{"compound": "TaAlN2", "space_group": "P-3m1", "method": "SevenNet-l3i5 (machine-learned potential)", "bulk modulus B [GPa]": 284}
{"compound": "yttrium monosulphide", "space_group": "Fm3̄m, cubic", "system": "with the lattice vectors of LaS", "method": "optB88-vdW", "bulk modulus B [GPa]": 32, "expt.": "YS (Fm-3m): bulk modulus = 93 GPa (powder, high-pressure energy-dispersive XRD)"}
{"compound": "zinc-blende SnC", "space_group": "F-43m", "method": "PET-OMAD-S (machine-learned potential)", "bulk modulus B [GPa]": 128}
{"compound": "ordered Hf₀.₇₅Ti₀.₂₅C", "space_group": "Pmmm, orthorhombic", "method": "PET-OMAD-S (machine-learned potential)", "bulk modulus B [GPa]": 234}